First-principles data

[r²SCAN+rVV10] rhombohedral Ba4Se3 in R-3m (remark: the magnetic order is undecided): largest atomic magnetic moment = 0.06 Bohr magnetons, net magnetization = 0.01 T, Fermi-level spin polarization magnitude = 1 %
[DFT (r2SCAN)] orthorhombic YbWO4 in Pbcn: largest atomic magnetic moment = 0.20 Bohr magnetons, net magnetization = 0.00 T, energy of the lowest non-ferromagnetic order relative to the ferromagnetic state = 2 meV per magnetic atom
[DFT (r2SCAN)] HgIn15O24 in P1 (remark: the magnetic order is undecided): largest atomic magnetic moment = 0.22 Bohr magnetons, net magnetization = 0.02 T, energy of the lowest non-ferromagnetic order relative to the ferromagnetic state = 0.0 meV per magnetic atom
[r²SCAN+rVV10] monoclinic LiGdHg7Cd7Te8Se8 in Pm (remark: the magnetic order is undecided): largest atomic magnetic moment = 6.99 Bohr magnetons, net magnetization = 0.08 T, energy of the lowest non-ferromagnetic order relative to the ferromagnetic state = 0.0 meV per magnetic atom
[r²SCAN+rVV10] tetragonal RbSr2Co5Ge5 in P4/nmm (remark: the magnetic order is undecided): largest atomic magnetic moment = 0.71 Bohr magnetons, net magnetization = 0.00 T, Fermi-level spin polarization magnitude = 0.00 %, energy of the lowest non-ferromagnetic order relative to the ferromagnetic state = -2 meV per magnetic atom
[DFT (r2SCAN)] monoclinic Fe3Te4 in C2/c: largest atomic magnetic moment = 3.21 Bohr magnetons, net magnetization = 0.00 T, Fermi-level spin polarization magnitude = 0.00 %, energy of the lowest non-ferromagnetic order relative to the ferromagnetic state = -98 meV per magnetic atom
[r²SCAN+U] orthorhombic TiWO4 in Cmmm: largest atomic magnetic moment = 0.88 Bohr magnetons, net magnetization = 0.00 T, energy of the lowest non-ferromagnetic order relative to the ferromagnetic state = -88 meV per magnetic atom
[r²SCAN+U] LiY7Cu15TaO32 in P1 (remark: the magnetic order is undecided): largest atomic magnetic moment = 0.64 Bohr magnetons, net magnetization = 0.16 T, energy of the lowest non-ferromagnetic order relative to the ferromagnetic state = 0.0 meV per magnetic atom
[DFT (r2SCAN)] trigonal TlTiTe2 in P-3m1 (remark: the magnetic order is undecided): largest atomic magnetic moment = 0.84 Bohr magnetons, net magnetization = 0.00 T, Fermi-level spin polarization magnitude = 0.00 %, energy of the lowest non-ferromagnetic order relative to the ferromagnetic state = -1 meV per magnetic atom
[DFT (r2SCAN)] Heusler Co2FeSn: largest atomic magnetic moment = 3.19 Bohr magnetons, net magnetization = 1.32 T, Fermi-level spin polarization magnitude = 100 %, energy of the lowest non-ferromagnetic order relative to the ferromagnetic state = 153 meV per magnetic atom; vs measured: Co2FeSn (Fm-3m): saturation moment per atom = 1.295 μB (film, 5 K, magnetometry)
[DFT (r2SCAN)] monoclinic Pt15MoS16 in C2/m: largest atomic magnetic moment = 2.37 Bohr magnetons, net magnetization = 0.00 T, energy of the lowest non-ferromagnetic order relative to the ferromagnetic state = -6 meV per magnetic atom
[r²SCAN+rVV10] rhombohedral Co3TeO8 in R-3m (remark: the magnetic order is undecided): largest atomic magnetic moment = 0.23 Bohr magnetons, net magnetization = 0.00 T, Fermi-level spin polarization magnitude = 0.00 %, energy of the lowest non-ferromagnetic order relative to the ferromagnetic state = -1 meV per magnetic atom
[r²SCAN+U] orthorhombic CuBeAlO4 in Pnma: largest atomic magnetic moment = 1.01 Bohr magnetons, net magnetization = 0.00 T, energy of the lowest non-ferromagnetic order relative to the ferromagnetic state = -1 meV per magnetic atom
[DFT (r2SCAN)] Zr6Sn16TaTcO48 in P-31m: largest atomic magnetic moment = 1.30 Bohr magnetons, net magnetization = 0.00 T, energy of the lowest non-ferromagnetic order relative to the ferromagnetic state = -7.1 meV per magnetic atom
[r²SCAN+U] monoclinic CmTi2O6 in C2/m: largest atomic magnetic moment = 5.69 Bohr magnetons, net magnetization = 0.62 T
[DFT (r2SCAN)] monoclinic Mg4Ti15ReN20 in P2/m (remark: the magnetic order is undecided): largest atomic magnetic moment = 0.31 Bohr magnetons, net magnetization = 0.00 T, Fermi-level spin polarization magnitude = 0.00 %, energy of the lowest non-ferromagnetic order relative to the ferromagnetic state = -3 meV per magnetic atom
[DFT (r2SCAN)] monoclinic Gd12Ga4O23 in Pm (remark: the magnetic order is undecided): largest atomic magnetic moment = 6.87 Bohr magnetons, net magnetization = 0.59 T, energy of the lowest non-ferromagnetic order relative to the ferromagnetic state = -3 meV per magnetic atom
[DFT (r2SCAN)] orthorhombic Cd2Cr3IrS8 in Pmma: largest atomic magnetic moment = 2.81 Bohr magnetons, net magnetization = 0.00 T, energy of the lowest non-ferromagnetic order relative to the ferromagnetic state = -3 meV per magnetic atom
[DFT (r2SCAN)] MnSiTe3 in Cc: largest atomic magnetic moment = 4.41 Bohr magnetons, net magnetization = 0.00 T, energy of the lowest non-ferromagnetic order relative to the ferromagnetic state = -21 meV per magnetic atom
[DFT (r2SCAN)] monoclinic CoBi3 in P21/c: largest atomic magnetic moment = 0.71 Bohr magnetons, net magnetization = 0.00 T, Fermi-level spin polarization magnitude = 0.00 %, energy of the lowest non-ferromagnetic order relative to the ferromagnetic state = -13 meV per magnetic atom
[DFT (r2SCAN)] orthorhombic Mn2AlB in Cmcm: largest atomic magnetic moment = 3.13 Bohr magnetons, net magnetization = 0.00 T, Fermi-level spin polarization magnitude = 0.00 %, energy of the lowest non-ferromagnetic order relative to the ferromagnetic state = -23 meV per magnetic atom
[DFT (r2SCAN)] tetragonal Sc2Mg7Sn in P4/mmm (remark: the magnetic order is undecided): largest atomic magnetic moment = 0.60 Bohr magnetons, net magnetization = 0.00 T, Fermi-level spin polarization magnitude = 0.00 %, energy of the lowest non-ferromagnetic order relative to the ferromagnetic state = -1 meV per magnetic atom
[DFT (r2SCAN)] cubic MnNi2Zn in Fm-3m: largest atomic magnetic moment = 3.63 Bohr magnetons, net magnetization = 1.22 T, Fermi-level spin polarization magnitude = 26 %, energy of the lowest non-ferromagnetic order relative to the ferromagnetic state = 81 meV per magnetic atom
[DFT (r2SCAN)] rhombohedral AlTi3O6 in R-3: largest atomic magnetic moment = 0.67 Bohr magnetons, net magnetization = 0.00 T, energy of the lowest non-ferromagnetic order relative to the ferromagnetic state = -2 meV per magnetic atom
[r²SCAN+U] triclinic Fe2O2(TeO3) in P-1: largest atomic magnetic moment = 3.90 Bohr magnetons, net magnetization = 0.00 T, energy of the lowest non-ferromagnetic order relative to the ferromagnetic state = -42 meV per magnetic atom
[r²SCAN+rVV10] orthorhombic CsGdIn7Ga3Te12 in I222 (remark: the magnetic order is undecided): largest atomic magnetic moment = 7.04 Bohr magnetons, net magnetization = 0.10 T, energy of the lowest non-ferromagnetic order relative to the ferromagnetic state = -3 meV per magnetic atom
[DFT (r2SCAN)] NaFe10Co12Bi2 in P4/mmm (remark: the magnetic order is undecided): largest atomic magnetic moment = 3.09 Bohr magnetons, net magnetization = 1.70 T, Fermi-level spin polarization magnitude = 15 %, energy of the lowest non-ferromagnetic order relative to the ferromagnetic state = 2 meV per magnetic atom
[DFT (r2SCAN)] Nb3Ni4P4S4 in R3m (remark: the magnetic order is undecided): largest atomic magnetic moment = 0.46 Bohr magnetons, net magnetization = 0.04 T, Fermi-level spin polarization magnitude = 22 %, energy of the lowest non-ferromagnetic order relative to the ferromagnetic state = 0.0 meV per magnetic atom
[DFT (r2SCAN)] NiRh2Pt2 in I4/mmm: largest atomic magnetic moment = 0.96 Bohr magnetons, net magnetization = 0.16 T, Fermi-level spin polarization magnitude = 23 %, energy of the lowest non-ferromagnetic order relative to the ferromagnetic state = 9 meV per magnetic atom
[DFT (r2SCAN)] monoclinic Fe7Pd3 in C2/m: largest atomic magnetic moment = 3.14 Bohr magnetons, net magnetization = 1.90 T, Fermi-level spin polarization magnitude = 64 %, energy of the lowest non-ferromagnetic order relative to the ferromagnetic state = 31.2 meV per magnetic atom
[r²SCAN+rVV10] tetragonal MoZnGa2Al12Sb16 in I-42m (remark: the magnetic order is undecided): largest atomic magnetic moment = 1.61 Bohr magnetons, net magnetization = 0.03 T, energy of the lowest non-ferromagnetic order relative to the ferromagnetic state = -4 meV per magnetic atom
[DFT (r2SCAN)] monoclinic CuCoO2 in C2/m (remark: the magnetic order is undecided): largest atomic magnetic moment = 2.44 Bohr magnetons